DFT results

Task: estimate the DFT (r2SCAN) result for Pd2AgAs [Fm-3m].
Answer: average DOS within approximately ±0.2 eV of the Fermi level 0.381 states/eV per atom, mean magnitude of the group velocity on the Fermi surface 7.142 10⁵ m/s, direction-averaged Drude plasma frequency 5.777 eV and direction-averaged resistivity scaling figure of merit (ρ0λ) 10.78 10⁻¹⁶ Ω m²

Task: estimate the PET-OMAD-S (machine-learned potential) result for Zr4SeS3 [I4mm].
Answer: atomic volume 18 A^3/atom

Q: What does SCAN+rVV10 give for TaO2 [P-3m1]?
A: The average DOS within approximately ±0.2 eV of the Fermi level is 0.698 states/eV per atom and the mean magnitude of the group velocity on the Fermi surface is 3.151 10⁵ m/s.

Q: What does BLYP give for CdGe2O8Zn3 [R-3m, no. 166]?
A: The effective mass of electrons is 0.23 m0.

Q: What does DFT (LDA) give for Au2Pt3 [P-3m1, no. 164]?
A: The atomic volume is 16 A^3/atom.

Q: What does MACE-MPA-0+D3(BJ) (machine-learned potential) give for tetrafluorogermane [I-43m, no. 217] (at a pressure of 6 GPa)?
A: The atomic volume is 14 A^3/atom.
In experiments on GeF4 (I-43m) at ambient pressure, the volume is 16.50 Å³/atom (diffraction).

Q: What does hybrid DFT (HSE06) give for Al3B2P4Sb [R3m, no. 160]?
A: The atomic volume is 18 A^3/atom.

Task: estimate the PET-OMAD-S (machine-learned potential) result for CaLaGa2Si2 [P-3m1].
Answer: atomic volume 22 A^3/atom

Task: estimate the PET-OMat-S (machine-learned potential) result for Hf3Ta5V4 [I4mm, no. 107].
Answer: incompressibility 148 GPa

Q: What does PET-OMat-S (machine-learned potential) give for HfNiSi2 [Pmn21]?
A: The formation energy is -0.5 eV/atom.

Task: estimate the DFT (r2SCAN) result for AsBiSr2Zn [P21/m, no. 11].
Answer: theoretical lowest direct band-gap energy E_dir 0.511 eV

Task: estimate the hybrid DFT (HSE06) result for ordered Mg0.5Zn0.5Zr [P4/mmm, no. 123].
Answer: C33 88.94 GPa, C44 71.23 GPa, ν_VRH 0.364, polycrystalline longitudinal sound velocity 4.589 km/s, isotropic aggregate VS 2.124 km/s and θD from the mean sound velocity 262.2 K

Q: What does WC give for CaLu2S3 [P-3m1]?
A: The theoretical electronic band gap is 0.0 eV.

Q: What does EAM (force field) give for L21 AlCo2Ti (biaxial ε∥ = +2.4%, (001) plane)?
A: The lowest optical-branch frequency at the BZ center (negative for an imaginary mode) is 167.0 cm⁻¹.

Q: What does DFT (r2SCAN) give for Pd4Ni [C2/m]?
A: The atomic volume is 14 A^3/atom.

Q: What does DFT-PBEsol give for CoLa3Sb [Pm-3m, no. 221]?
A: The average DOS within approximately ±0.2 eV of the Fermi level is 0.815 states/eV per atom, the Voigt–Reuss–Hill shear modulus is 22.69 GPa, the isotropic Young's modulus in the Voigt–Reuss–Hill (VRH) scheme is 60.00 GPa, the ν_VRH is 0.322, the polycrystalline longitudinal sound velocity is 3.499 km/s and the isotropic aggregate VS is 1.792 km/s.